Simulation summary

Task: estimate the PBEsol result for tetragonal lutetium orthoaluminate [I4/mcm].
Answer: volume 9.7 Å³/atom

Task: estimate the vdW-DF-cx result for L12 yttrium trialuminide [Pm-3m].
Answer: volume 19.1 Å³/atom

Q: What does PET-MAD-S 1.6 (machine-learned potential) give for monoclinic SnPbGeSi3N8 [Pm] (+2% biaxial strain in the (001) plane)?
A: The volume is 13.0 Å³/atom.

Task: estimate the MACE-MPA-0 (machine-learned potential) result for monoclinic CaHfPd4P4 [C2/m] (+2% uniaxial strain along [010]).
Answer: volume 16.4 Å³/atom

Task: estimate the PBEsol result for orthorhombic ordered Hf0.5Ti0.5Si [Pmc2_1] (-2% uniaxial strain along [010]).
Answer: volume 15.6 Å³/atom

In experiments on Cs2AgSbCl6 (Fm-3m), the volume is 30.32 Å³/atom (213 K, diffraction).
Task: estimate the PBE result for caesium silver antimony chloride double perovskite [Fm-3m].
Answer: volume 31.8 Å³/atom

Measurements on unstrained NaRhO2 (R-3m) find a volume of 10.75 Å³/atom (diffraction).
Q: What does MACE-MPA-0+D3(BJ) (machine-learned potential) give for O3-NaRhO2 (+1.5% biaxial strain in the (0001) plane)?
A: The volume is 11.1 Å³/atom.

Q: What does PBEsol give for TlCrTe2 [P4/mmm]?
A: The volume is 25.6 Å³/atom.

In the lab, unstrained BaTiO3 (P4mm) shows a volume of 12.86 Å³/atom (diffraction).
Task: estimate the rigid-ion Morse (force field) result for tetragonal barium titanium oxide [P4mm] (+2.4% biaxial strain in the (110) plane) (remark: doubtful).
Answer: volume 13.3 Å³/atom

Task: estimate the PBE+D3(BJ) result for trigonal sodium tetrachloroindate [P3m1].
Answer: volume 24.3 Å³/atom

Task: estimate the PBEsol result for tetragonal Li4NbO4 [I4/m] (+3% uniaxial strain along [100]).
Answer: volume 10.7 Å³/atom

Q: What does PBEsol give for TaCr3VN5 [Cm] (+2.4% uniaxial strain along [010])?
A: The volume is 8.7 Å³/atom.